DFT results

Calculations on Hf₂N₂S in P6₃/mmc, hexagonal (-3% isotropic strain within the (0001) plane) with RPBE yield a calculated band gap of 1.06 eV.

Calculations on an ultrathin sheet of PbO (plumbous oxide) (-3% in-plane uniaxial strain perpendicular to the shortest lattice vector) with HSE06@PBE yield a calculated direct band gap of 3.563 eV.

Calculations on A-type yttrium sesquioxide in P3̄m1, trigonal (+3% isotropic strain within the (112̄0) plane) with PBEsol yield a static dielectric constant of 23.0. In experiments on unstrained Y2O3 (Ia-3), the static permittivity is 15 (approximate value).

With MEAM (force field), we obtain for Fe₃CoMnNi in P4mm, tetragonal (under +3.6% shear between [001] and [110]) a strain energy of 3.551 meV atom⁻¹ and a shear stress τ of 2.725 GPa.

With HSE03, we obtain for an ultrathin sheet of CaH₄MgO₄ an ionisation energy of 5.78 eV.

With PBEsol, we obtain for VCoSi in F4̄3m, cubic (+3% [001] uniaxial strain) a lowest optical phonon frequency at Γ (imaginary shown as negative) of 281.9 1/cm.

With PBE, we obtain for HfCo2 in Fd-3m an electronic density of states near the Fermi level (within about 0.2 eV) of 1.444 states/eV per atom.

With PBE, we obtain for GaPO₄ (gallium(III) phosphate) in I4̄, tetragonal a calculated direct band gap of 4.903 eV. Measurements on GaPO4 (P3121) find a band gap of 7.1 eV.

With PBE, we obtain for Ba₂ZrTiO₆ in Pmm2, orthorhombic (under +0.75% shear between [001] and [100]) (remark: doubtful: the cells may differ in a second way, such as a distortion that only some of them made, so their differences needn't come from the stated change) a nearest-neighbor distance averaged over all atoms of 2.140 Å, a minimum first-shell distance around Ba of 2.844 Å and a first-shell Ba bond distance (max.) of 3.099 Å.

With PBE, we obtain for MgZnF₄ in I4₁/amd, tetragonal (external pressure of 5 GPa) a CBM effective mass of 0.47 m_0.

Calculations on Al3PAs2 in P3m1 (+2.4% biaxial strain in the (0001) plane, other dimensions held) with HSE06 yield a calculated band gap of 2.20 eV.

With HSE06@PBE, we obtain for MgCd₂SeTe₂ in P3m1, trigonal (-1.6% [11̄00] uniaxial strain) a calculated direct band gap of 1.555 eV.

With GW (G₀W₀@PBEsol), we obtain for ZrTi₃O₈ in P4̄m2, tetragonal a calculated direct band gap of 3.824 eV.

Calculations on rutile SnO2 in P42/mnm (-2% biaxial strain in the (001) plane) with PBEsol+D3(BJ) yield a calculated band gap of 0.75 eV. As measured, unstrained SnO2 (tetragonal, P42/mnm) has a band gap of 3.6 eV.

With PBE, we obtain for TiGe₂ (titanium digermanide) in Immm, orthorhombic an electronic DOS g(E_F) of 0.601 states/eV per atom and a mean magnitude of the group velocity on the Fermi surface of 5.580 10⁵ m/s.

Calculations on cubic perovskite potassium trifluoromagnesate in Pm3̄m, cubic with PBE yield a volume of 13.3 Å³/atom. Experimentally, it has a volume of 12.67 Å³/atom (diffraction).

Calculations on ScInAl4N6 in Cm with PBE yield a CBM effective mass of 0.31 m_0.

Calculations on In₂Al₈P₅Sb₅ in Cm, monoclinic (+1.5% [010] uniaxial strain) with HSE06@PBE yield a calculated band gap of 1.19 eV.

With PET-MAD-S 1.6 (machine-learned potential), we obtain for γ-trigermanium tetranitride a total energy with respect to the P63/m structure of 112.3 meV atom⁻¹.

Calculations on MoPt2-type VPt₂ (biaxially strained by +2.4% in the (100) plane, cell otherwise fixed) with MEAM (force field) yield a strain energy of 30.12 meV atom⁻¹ and an avg. in-plane stress (+ = tension) of 12.73 GPa.

With WC, we obtain for HfSnC₂ in P3m1, trigonal (remark: doubtful: it includes the strain energy of another functional's geometry) a ΔE_f of 0.21 eV atom⁻¹.

Calculations on rock-salt indium monoarsenide in Fm3̄m, cubic (+0.8% isotropic strain within the (111) plane) with SevenNet-l3i5 (machine-learned potential) yield a volume of 24.0 Å³/atom. When unstrained InAs (F-43m) is measured, the volume is 27.79 Å³/atom (diffraction).

With PBEsol, we obtain for MgZnO₂ in R3̄m, rhombohedral (+0.8% isotropic strain within the (0001) plane) (remark: without LO-TO splitting) a highest Γ-point phonon frequency of 527 1/cm.

Calculations on Mg₂ZnO₃ in P3̄m1, trigonal with LDA yield a static dielectric constant of 12.9.